PBE predicts that a NiPt(11-20) slab (space group R-3m, #166) (6.8-Å-thick slab) has a magnetic moment per atom of 0.57 μB per atom. In experiments on bulk SiO2 (P42/mnm), the optical gap is 8.75 eV (single crystal, 290 K, optical absorption threshold). PBEsol gives the (110) surface of orthorhombic tridymite (silicon(IV) oxide) (space group C2221, #20) (13.2-Å-thick slab) a computed minimum direct energy gap of 1.520 eV. PBEsol gives an Ag-on-In substitution in Ti2InC (space group P63/mmc, #194) (12.5% Ag doping) an electronic density of states near the Fermi level (within about 0.4 eV) of 0.456 states/eV per atom. PBEsol gives a P-on-C substitution in TiHfCN (space group R3m, #160) (1/7 substitution) a length of lattice vector a of 3.164 angstrom, a unit cell dimension c of 15.38 angstrom, a mean distance between the dopant and its 6 nearest neighbours of 2.392 angstrom and a relative change in volume per atom of 3.465 %. In experiments on NiSi2 (Fm-3m), the work function is 5.03 eV. r2SCAN gives a fluorite-type nickel disilicide(110) slab (13.5-Å-thick slab) an electron work function of 4.70 eV. Experimentally, NiBr2 (R-3m) has a formation enthalpy of -212.1 kJ/mol, or -0.7328 eV/atom (298.15 K). LDA gives nickel dibromide (space group R-3m, #166) (remark: doubtful: it includes the strain energy of another functional's geometry) an E_f of -0.57 eV atom⁻¹. PBEsol gives Hf4Ta3NbRe4 (space group P2/m, #10) a ρ_calc of 16.05 g/cc, an average nearest-neighbor distance of 2.800 angstrom, a length of lattice vector a of 5.466 angstrom, a lattice parameter b of 5.285 angstrom, a unit cell dimension c of 7.501 angstrom and an angle between the a and c axes of the conventional cell of 90.07 deg. PBEsol gives a (100) film of HfTiGeSi3 (approximately 9 Å thick, indexed in the ordered unit cell, with Pd on the outermost Ge sites) an electron work function of 4.14 eV. PBE gives an Y2ScInN4(010) slab (space group Cm, #8) (8.4-Å-thick slab) a surface energy of 2.00 J/m². PBE predicts that the (010) surface of W2MoGe2Si4 (space group Imm2) (14.7 Å film) has a surface energy of 2.17 J/m². SCAN predicts that Ca2MgNi3H9 (space group P-3m1, #164) has an electronic density of states near the Fermi level (within about 0.4 eV) of 0.141 states/eV per atom and an enthalpy of mixing ΔH_mix from the R-3m end members CaNiH3 and MgNiH3 of 4.641 meV atom⁻¹. SevenNet-l3i5+D3(BJ) (machine-learned potential) predicts that a sheet of rhombohedral bismuth triselenide (1 layer thick) has a cleaving energy of 0.39 J/m². LAK gives the (010) surface of Al4P2AsSb (space group Cm) (10.1 Å film) (remark: doubtful: it includes the strain energy of another functional's geometry) a surface energy of 0.79 J/m². r2SCAN predicts that a CoAuSe4(010) slab (space group P21/c, #14) (12.0-Å-thick slab) (remark: doubtful: it includes the strain energy of another functional's geometry) has a surface energy of 0.25 J/m². r²SCAN+rVV10 predicts that a (010) film of IrNiSi2 (approximately 12 Å thick, indexed in the ordered unit cell, with Co on the outermost Ir sites) has an electron work function of 4.58 eV. PBE gives a Ta-on-Zr substitution (next to 6 N) in Hf3Zr2C2N3 (space group R3m, #160) (16.7% Ta doping) a length of lattice vector a of 3.253 angstrom, a unit cell dimension c of 39.71 angstrom, a mean distance between the dopant and its 6 nearest neighbours of 2.279 angstrom and a relative change in volume per atom of -0.883 %.